DFT results

Experiment gives NbN (P-6m2) a volume of 10.44 Å³/atom (diffraction). With HSE12, we obtain for WC-type NbN in P-6m2, hexagonal a volume per atom of 10.6 A^3/atom.